YMg5Al9C10 (space group P1), (001) surface
functional: r2SCAN
γ$_{surf}$: 1.34 J/m²

Na2ZnSnSe4 (space group I-42m)
functional: r2SCAN
magnetic moment: 0.00 μB/atom

InCsSb$_{2}$As$_{2}$ (space group C2, no. 5), temperature: 600, bands: hse06, carriers: electrons, doping: 19
functional: strained cells' stresses (r2SCAN)
P-wave modulus (AMSET input): 33 GPa

In$_{2}$Ca$_{4}$O (space group I4$_{1}$/amd, no. 141)
functional: r2SCAN
volume per atom: 23.9 Å³/atom

indium oxide (space group P2$_{1}$/c, no. 14), nonmagnetic calculation
functional: r2SCAN
formation enthalpy: -1.81 eV atom⁻¹
experiment: In2O3 (Ia-3): formation enthalpy = -925.8 kJ/mol (298 K, Kubaschewski thermochemical tables)

BiTeF (space group R$\bar{3}$m, no. 166)
functional: r2SCAN
G: 17 GPa
Young's modulus (Y): 47 GPa

Mn$_{2}$Ti Laves phase
functional: r2SCAN
formation enthalpy: -0.13 eV atom⁻¹
experiment: formation enthalpy = -86.75 kJ/mol (298 K, drop calorimetry)

Hf$_{3}$CaB$_{8}$ (space group P6/mmm, no. 191)
functional: the bands' velocities (r2SCAN, with PBEsol's spin-orbit correction)
r²SCAN intraband plasma frequency with spin-orbit coupling correction, if any: 3.31 eV

Al$_{2}$CuKTe$_{4}$ (space group I4$_{1}$/acd, no. 142)
functional: HSE06
theoretical lowest direct bandgap: 2.67 eV

Ti5ON4 (space group P63/mmc)
functional: r2SCAN
r2SCAN pairing gap variation over the Fermi surface, with spin-orbit correction if any: 39 %
r2SCAN London penetration depth λ$_{L}$ in the clean limit, including any SOC correction: 59 nm
r2SCAN superconducting coherence length in the clean limit, including any spin-orbit correction: 24 nm
λ⟨ω²⟩ (r2SCAN, with any SOC correction): 1184 meV²
logarithmic moment ω$_{log}$ of the Eliashberg spectral function at the r2SCAN level, after any spin-orbit correction: 30.7 meV
J$_{d}$ (clean limit): 121 MA/cm²

Ca3AlSb3 (space group Pnma)
functional: r2SCAN+rVV10
lattice thermal conductivity along the most conductive direction at 300 K (BTE, r2SCAN): 2.79 W/mK

Ga$_{2}$KCsO$_{4}$ (space group Pbca, no. 61)
functional: HSE06
theoretical bandgap: 4.76 eV

tetragonal thallium monoselenide
functional: r2SCAN+rVV10
formation enthalpy: -0.37 eV atom⁻¹
experiment: formation enthalpy = -14.65 kcal/mol (298 K)

MgHfH4 (space group R-3m), spin-orbit: if heavy
functional: Ziman's formula (on r2SCAN's electron-phonon coupling, with PBEsol's spin-orbit correction)
r2SCAN phonon-limited temperature coefficient of resistivity α at 300 K with any correction for spin-orbit coupling: 0.426 % per K

SrLiB$_{2}$ (space group P4/mmm, no. 123)
functional: r2SCAN+rVV10
formation enthalpy: -0.25 eV atom⁻¹

Ga$_{5}$TlTe$_{8}$ (space group I$\bar{4}$m2, no. 119), (100) facet
functional: r2SCAN+rVV10
γ$_{surf}$: 0.37 J/m²